Computed values

According to hybrid DFT (HSE06), CrPtF6 in P-1 has an average volume per atom of 12.8 A^3/atom. According to DFT (PBEsol), MgCdZn4S6 in Cm has an average volume per atom of 20.6 A^3/atom. According to MACE-MPA-0 (machine-learned potential), Ca2Ni6Cu3Ag in Imm2 (-0.75% uniaxial strain along [001]) has an average volume per atom of 14.8 A^3/atom. According to DFT (PBEsol), Rb2K2AgAuP2 in Pm (+0.75% biaxial strain in the (010) plane) has an average volume per atom of 29.1 A^3/atom. According to vdW-DF-cx, PbSnS3 in Pm-3m (at 12 GPa) has an average volume per atom of 22.0 A^3/atom. Experimentally, TiO2 (I41/amd) has a volume of 11.35 Å³/atom (298 K, diffraction). According to DFT (r2SCAN), anatase (titanium dioxide) has an average volume per atom of 11.5 A^3/atom. At the DFT (PBEsol) level, IrN2 (iridium pernitride) in P2_1/c shows an average volume per atom of 9.0 A^3/atom. At the PET-OMat-S (machine-learned potential) level, LuAu2 in P6/mmm (+3.6% uniaxial strain along [0001]) shows an average volume per atom of 21.6 A^3/atom. According to DFT (PBEsol), CdLa2MnO6 in R3 (R3 order with 43% unlike pairs) has an average volume per atom of 13.0 A^3/atom. At the SevenNet-l3i5 (machine-learned potential) level, Pt2PdMn3 in P3m1 (remark: not the ground state) shows an average volume per atom of 14.7 A^3/atom. At the MEAM (force field) level, CoPd in Pmma (+3% biaxial strain in the (001) plane) shows an average volume per atom of 13.4 A^3/atom. In experiments on AgInTe2 (I-42d), the volume is 33.02 Å³/atom (diffraction). At the DFT-LDA level, AgInTe2 in Pca21 shows an average volume per atom of 32.9 A^3/atom. According to MACE-MPA-0 (machine-learned potential), Ga4Sb3As7 in R3 has an average volume per atom of 27.4 A^3/atom. At the DFT (r2SCAN) level, Sc5PtAu4 in P4/mmm shows an average volume per atom of 19.1 A^3/atom. According to PET-OMat-S (machine-learned potential), TaRhCo2 in P4/mmm has an average volume per atom of 13.0 A^3/atom. In the lab, unstrained V (Im-3m) shows a volume of 13.94 Å³/atom (diffraction). According to MACE-MPA-0 (machine-learned potential), bcc vanadium (+1.5% uniaxial strain along [111]) has an average volume per atom of 13.2 A^3/atom.